DFT results

monoclinic Ga3AsBi2 in Cm, neutral Ga-on-As antisite (Ga_{As}), 30-atom host supercell, chemical potentials taken from the elemental phases; PBEsol; E_f 1.10 eV
orthorhombic Co3Ag in Pmmn; PBEsol; formation energy 0.33 eV atom⁻¹
HfZrSi2 in Pmc21, (010) surface, 15.9 Å film; BLYP (remark: doubtful: it includes the strain energy of another functional's geometry); E_surf 1.81 J/m2
Si2Sb3AsO14 in P3; SevenNet-0 (machine-learned potential); incompressibility 51 GPa
monoclinic H4CoO2Cl2 in C2/m, Te replacing Cl (Te_{Cl}), Te doping level: 25%; MS2; total magnetization of the cell 5 μ_B; max. atomic spin moment ms 2.420 μ_B
tetragonal ZrSnTe in P4/nmm, (100) facet, film 8.2 angstroms in thickness; PBEsol (remark: doubtful: it includes the strain energy of another functional's geometry); E_surf 0.97 J/m2
LuH2 in I4/mmm, Y substituting for Lu, under -2% of biaxial strain in the (001) plane, 1 in 8; rev-vdW-DF2; substitution energy -0.02 eV
tetragonal Na4OBr2 in I4/mmm; PBE; calculated direct band gap 2.172 eV
TiVO4 in I-4m2, (100) surface, 7.5 Å film; PBEsol (remark: doubtful: it includes the strain energy of another functional's geometry); E_surf 0.55 J/m2
rhombohedral Bi2Te3 in R-3m, sheet, 2 layers; rev-vdW-DF2; calculated band gap 0.53 eV [expt.: Bi2Te3 (rhombohedral tetradymite, R-3m): band gap 0.14 eV (film, 10 layers, 300 K, ARPES)]
SrPbTi2O6 in Pmm2; r2SCAN; a-axis length 3.895 Å; cell parameter along the b axis 7.807 Å; unit cell dimension c 4.067 Å
GeSi2O6 in C2; HSE06@PBE; calculated largest Eg near the Fermi energy 6.493 eV; calculated HOMO-LUMO energy gap ΔEHL 6.493 eV
MgCdZn6O8 in Cm, N substituting for O (site 2 of 6), 1 in 16; PBEsol; total magnetization of the cell 0.959 μ_B; max. atomic spin moment ms 0.334 μ_B
rhombohedral In6N5As in R3; r2SCAN; a-axis length 6.363 Å; unit cell dimension c 17.79 Å
LiNaClBr in R3m, Te substituting for Br, under -1.5% of biaxial strain in the (0001) plane, 1 in 7; HSE06; calculated largest Eg near the Fermi energy 3.606 eV; calculated HOMO-LUMO energy gap ΔEHL 0.000 eV; total magnetization of the cell 1 μ_B; max. atomic spin moment ms 0.439 μ_B
rhombohedral Cd2Mn3Te5 in R3m, (11-20) facet, film 6.8 angstroms in thickness; PBEsol (remark: not the ground state); average nearest-neighbor distance ⟨dNN⟩ 2.677 Å; extent of the slab's atomic coordinates along the surface normal 4.993 Å; closest atom–atom distance 2.630 Å
orthorhombic Pb2ZrTiO6 in Imm2, neutral Ti-on-Zr antisite (Ti_{Zr}), periodic cell with 40 atoms; PBE; mean radial shift ⟨Δr⟩ of the defect's first neighbours (negative if inward) -0.086 Å; largest atomic shift in the host crystal 0.139 Å
MnP, (100)-oriented film, ≈8 Å thick, P → As substitution at the outermost P sites; LDA; net magnetization 1.08 μB/atom
CoZnO2 in P-4m2; r2SCAN; electronic DOS in a window of about ±0.4 eV centered on the Fermi energy 0.045 states/eV per atom; max. atomic spin moment ms 2.315 μ_B
rhombohedral MgCdZn3S5 in R3m, (11-20) facet, film 3.9 angstroms in thickness; PBEsol; E_surf 0.40 J/m2
orthorhombic Hf2Al3 in Fdd2, (100) facet, film 9.5 angstroms in thickness; LDA; electronic DOS in a window of about ±0.2 eV centered on the Fermi energy 0.733 states/eV per atom
tetragonal Sc2GaAlN4 in I-4, Pb replacing Sc (Pb_{Sc}) (site 2 of 2), Pb doping level: 25%; PBE (remark: doubtful); total magnetization of the cell 0.180 μ_B; max. atomic spin moment ms 0.032 μ_B
trigonal SnGe2SeTe2 in P3m1, neutral Sn vacancy (V_{Sn}), 24-atom host supercell, chemical potentials taken from the elemental phases; WC (remark: doubtful: it includes the strain energy of another functional's geometry); E_f 1.04 eV
hexagonal CrMo3C2N2 in P-6m2; SevenNet-l3i5 (machine-learned potential); mean atomic volume 9.9 A^3/atom
monoclinic MgSiO3 in C2/m, (001) facet, film 22.2 angstroms in thickness; r2SCAN; electron affinity 2.78 eV
Ga2CO in P3m1; PBE; C33 198.9 GPa; C44 60.87 GPa
layered perovskite Sr2VO4, neutral vanadium self-interstitial, 35-atom host supercell, chemical potentials taken from the elemental phases; r2SCAN (remark: doubtful: it includes the strain energy of another functional's geometry); E_f 3.30 eV
monoclinic GaAl4BAs6 in Cm; PBE; mean atomic volume 21.9 A^3/atom
monoclinic ordered Sc0.8In0.2N in C2/m; PBEsol; a-axis length 10.54 Å; cell parameter along the b axis 3.194 Å; unit cell dimension c 7.790 Å; crystallographic density Dx 5.299 g/cc; average nearest-neighbor distance ⟨dNN⟩ 2.208 Å; conventional unit cell angle β 119.3 °
triclinic Na6AsPS4Se4 in P1; PBEsol; crystallographic density Dx 3.160 g/cc; average nearest-neighbor distance ⟨dNN⟩ 2.449 Å; a-axis length 7.093 Å; cell parameter along the b axis 7.124 Å; unit cell dimension c 7.157 Å; average distance from P to its 4 nearest neighbors 2.149 Å
Ru2RhCoAl4 in P4/mmm; PBE; a-axis length 5.915 Å; unit cell dimension c 2.990 Å
tetragonal CaPd2Ge2 in I4/mmm, (100) facet, film 8.7 angstroms in thickness; r2SCAN; WF 4.10 eV